First-principles data

LDA gives ordered Sn0.5Ge0.5O (P4mm, tetragonal) (-4.5% biaxial strain parallel to (001)) a volume per atom of 13.8 Å³ per atom.

MS-B86bl predicts that CsY2TlSe4 (P-6m2) (-0.5% uniaxial strain along [0001]) has a volume per atom of 31.6 Å³ per atom.

AM05 gives ordered Mg0.5Zn0.5Se (R-3m, rhombohedral) a volume per atom of 19.3 Å³ per atom.

GGA-PBEsol predicts that CsLiZnO2 (I-4m2, tetragonal) has a volume per atom of 14.8 Å³ per atom.

GGA-PBEsol predicts that AlInGaBAs4 (Pm) (at 6 GPa) has a volume per atom of 20.1 Å³ per atom.

GGA-PBEsol gives CuNbO3 (C2/m, monoclinic) (-3% biaxial strain parallel to (100)) a volume per atom of 13.1 Å³ per atom. In the lab, unstrained CuNbO3 (C2/m) shows a volume of 13.54 Å³/atom (diffraction).

HSE03 predicts that C1b MnRhSb has a volume per atom of 19.2 Å³ per atom. Measurements on it find a volume of 19.34 Å³/atom (diffraction).

LDA gives TaTe4 (P4/mcc, tetragonal) (uniaxial strain ∥ [001]: +1.6%) a volume per atom of 28.0 Å³ per atom. In experiments on unstrained TaTe4 (P4cc), the volume is 28.89 Å³/atom (diffraction).

GGA-PBEsol predicts that wurtzite BP (P63mc) has a volume per atom of 11.6 Å³ per atom. Experimentally, BP (F-43m) has a volume of 11.68 Å³/atom (diffraction).

MS-B86bl predicts that CdPdAu6 (I4/mmm, tetragonal) (under 2 GPa) has a volume per atom of 16.8 Å³ per atom.

r²SCAN gives MoP2 (C2/m, monoclinic) (-1.5% biaxial strain parallel to (001)) a volume per atom of 14.3 Å³ per atom.

r²SCAN gives CdPb2S3 (Immm) (+0.8% biaxial strain in the (001) plane) a volume per atom of 24.8 Å³ per atom.

GFN1-xTB (tight binding) gives ReMo3Se8 (P-6m2, hexagonal) (remark: doubtful: it relaxed to a cell whose proportions differ from the given one's by over 8%) a volume per atom of 19.9 Å³ per atom.

PET-OMAD-S (machine-learned potential) predicts that BaAu2 (P6/mmm) has a volume per atom of 27.2 Å³ per atom. In the lab, it shows a volume of 27.44 Å³/atom (diffraction).

HSE gives PbSn4SeTe4 (I4mm, tetragonal) (+2% biaxial strain parallel to (100)) a volume per atom of 33.0 Å³ per atom.

GGA-PBEsol gives AgGa2AsTe2 (I-4m2) a volume per atom of 27.4 Å³ per atom.

r2SCAN+SOC predicts that La6InAgZn4 (I4/mmm, tetragonal) (uniaxial strain ∥ [001]: +2.4%) has a volume per atom of 27.6 Å³ per atom.

HSE predicts that PbSnO3 (Cmcm, orthorhombic) has a volume per atom of 14.2 Å³ per atom. When PbSnO3 (Fd-3m) is measured, the volume is 15.39 Å³/atom (diffraction).

HISS gives HfSH2 (R3m, rhombohedral) a volume per atom of 10.9 Å³ per atom.

BEEF-vdW predicts that Cd6S3Se2Te (P-4m2, tetragonal) has a volume per atom of 29.5 Å³ per atom.

PET-OMAD-S (machine-learned potential) gives TiMo3 (Fm-3m) a volume per atom of 15.2 Å³ per atom.

r²SCAN gives Na2In3Br4Cl (C2/m, monoclinic) a volume per atom of 31.2 Å³ per atom.

HSE predicts that LiAg2NbSe3S (Cm) has a volume per atom of 30.0 Å³ per atom.

GGA-PBEsol gives In2B3N2Sb3 (Imm2, orthorhombic) a volume per atom of 17.3 Å³ per atom.